{"formula": "FeCoNi₂(110) surface", "sg": "Pmmm", "case": "6.0 Å film", "xc": "r2SCAN", "net magnetic moment μ [μB per atom]": 1.56}
{"formula": "MoO₂", "case": "(100)-oriented film, about 9 Å thick, with Se for the outermost O", "xc": "LDA", "net magnetic moment μ [μB per atom]": 0.19}
{"formula": "Ni", "observed": "saturation moment per atom 0.62 μB (experimental value quoted from the CRC Handbook)", "xc": "PBE", "net magnetic moment μ [μB per atom]": 0.65}
{"formula": "CuScAsCl", "sg": "R3m", "case": "2D form, 1 layer", "xc": "r2SCAN", "net magnetic moment μ [μB per atom]": 0.18}
{"formula": "Mo₂Fe(001) surface", "sg": "Fmmm", "case": "19.3 Å film", "xc": "PW91", "net magnetic moment μ [μB per atom]": 0.76}
{"formula": "Mn₉Cu₃C₂N", "sg": "P3̄m1", "xc": "PBEsol", "net magnetic moment μ [μB per atom]": 1.30}
{"formula": "orthorhombic perovskite CaRuO₃", "xc": "PBEsol", "net magnetic moment μ [μB per atom]": 0.23}
{"formula": "PdNi", "sg": "R-3m", "case": "(11-20) surface, 9.4 Å film", "xc": "PBE", "net magnetic moment μ [μB per atom]": 0.52}
{"formula": "NiAg(112̄0) surface", "sg": "P6̄m2", "case": "4.0 Å film", "xc": "r2SCAN", "remark": "doubtful", "net magnetic moment μ [μB per atom]": 0.38}
{"formula": "Cu2Sb-type MnAlGe", "observed": "saturation moment per atom 0.567 μB (Cu2Sb type)", "xc": "rVV10", "net magnetic moment μ [μB per atom]": 0.57}
{"formula": "AlB2-type CrB₂(112̄0) surface", "sg": "P6/mmm", "case": "4.4 Å film", "xc": "PBEsol", "net magnetic moment μ [μB per atom]": 0.12}
{"formula": "NiFe", "case": "(001)-oriented film, about 8 Å thick ({311} on the underlying cubic axes)", "xc": "PBEsol", "net magnetic moment μ [μB per atom]": 1.71}
{"formula": "Fe₄Mn₃Pt", "sg": "P4/mmm", "xc": "optB88-vdW", "net magnetic moment μ [μB per atom]": 1.78}
{"formula": "BeCo", "sg": "Pm3̄m", "xc": "WC", "net magnetic moment μ [μB per atom]": 0.15}
{"formula": "Fe₃Si(110) surface", "sg": "Fm3̄m", "case": "4.0 Å film", "xc": "PBE", "net magnetic moment μ [μB per atom]": 1.69}
{"formula": "Fe₃Co", "case": "(010)-oriented film, about 8 Å thick ({110} on the underlying cubic axes), with Mn for the outermost Co", "xc": "r2SCAN", "net magnetic moment μ [μB per atom]": 2.78}